First-principles data

Y3GaO6 (space group R3)
functional: DFT-HSE06
computed direct band gap: 6.001 eV
expt.: Y3GaO6 (Cmc21): band gap 5.49 eV (powder, UV-visible absorption)

C2N2S2Se (space group No. 62), biaxial ε∥ = +1.2%, (001) plane
functional: rVV10
computed direct band gap: 1.982 eV

ZnSe (space group I-43m)
functional: DFT-HSE06
computed direct band gap: 2.777 eV
median of the energy distribution of optical transitions: 6.441 eV
expt.: ZnSe (F-43m): band gap 2.7 eV (bulk)

IrAsTe (space group Pca21), -0.75% uniaxial strain along [010]
functional: DFT-PBEsol
computed direct band gap: 1.191 eV